crystal; symmetry; case; functional; remark; result; measured
rhombohedral MgS2Se2Zn3; R3m; -0.5% uniaxial deformation along [0001]; M06-HF; -; calculated direct gap E_g,dir 7.773 eV; -
RuNi; P-3m1; -; PBEsol; -; heat of formation 0.11 eV per atom; -
orthorhombic LaPt2Y; Amm2; -; optB86b-vdW; -; "mean density of states in a window of roughly ±0.2 eV centred on E_F 0.677 states/eV per atom; mean Fermi velocity ⟨v_F⟩ 4.785 10⁵ m/s"; -
orthorhombic LaO3Sc; -; +1.6% equibiaxial strain in (001), other strain components zero; RS-DDH; -; calculated direct gap E_g,dir 6.299 eV; unstrained LaO3Sc (Pnma): band gap = 6.0 eV (onset of optical conductivity)
trigonal CsGaHSb; P3m1; -; LDA; -; CBM effective mass 0.06 mₑ; -
trigonal BiFO; P3m1; -; r2SCAN+D3(BJ); -; "density 8.145 g cm⁻³; average nearest-neighbour interatomic distance 2.341 angstrom; unit-cell edge length a 3.680 angstrom; O-site bond length averaged over the 3 nearest neighbours 2.275 angstrom"; BiFO (zavaritskite, P4/nmm): density = 9.21 g/cm³ (calculated from X-ray cell)
monoclinic Cl2INa; C2/c; -; r2SCAN+D4; doubtful; hole conductivity effective mass (directional harmonic mean) 1.635 mₑ; -
wurtzite GaN; P63mc; -; HISS; without LO-TO splitting; ω_max(Γ) 745 1/cm; highest zone-centre phonon = 692 cm⁻¹ (300 K, inelastic x-ray scattering)
CaAuAlSi2; I-4m2; -; MACE-MPA-0 (machine-learned potential); doubtful: it relaxed to a cell whose proportions differ from the given one's by over 8%; "elastic stiffness coefficient c11 147.4 GPa; elastic stiffness coefficient c12 40.62 GPa; elastic stiffness coefficient c13 70.47 GPa; elastic stiffness coefficient c33 162.5 GPa; elastic stiffness coefficient c44 -0.06 GPa"; -
monoclinic Na3SSe3Ta; Cm; -; r2SCAN; -; "relative permittivity ε_r (electronic contribution, averaged over directions) 3.529; long-wavelength index of refraction (isotropic average) 1.879"; -
monoclinic BrGaSe; P21/m; -; LDA; without LO-TO splitting; ω_max(Γ) 326 1/cm; -
orthorhombic O5Ta2; Pmmn; -; optPBE-vdW; -; cell volume per atom 14.2 A^3/atom; O5Ta2 (Pmmm): volume = 12.73 Å³/atom (diffraction)